Computed values

formula  symmetry  measured  method  V/N [Å³ per atom]
high-temperature tetragonal niobium oxyphosphate  -  NbO(PO4) (P4/n): volume 11.97 Å³/atom (diffraction)  r²SCAN  12.2
Hg<sub>2</sub>P<sub>2</sub>Se<sub>6</sub>  P-1, #2  Hg2P2Se6 (C2/c): volume 25.06 Å³/atom (diffraction)  rev-vdW-DF2  25.7
lithium tetrafluoroborate (LiBF<sub>4</sub>)  P3<sub>1</sub>21, #152  volume 12.67 Å³/atom (200 K, diffraction)  r²SCAN  12.2
LiLuO2  R-3m  -  r²SCAN  11.6
fergusonite LuNbO4  C2/c  -  HSE06  11.9
LuBiS<sub>3</sub>  R3c, #161  -  r2SCAN+D4  25.3
PdPbBi  P2<sub>1</sub>3, #198  -  r2SCAN+rVV10  25.5
BaAuBi  P-6m2  BaAuBi (P63/mmc): volume 31.84 Å³/atom (diffraction)  r2SCAN+rVV10  32.6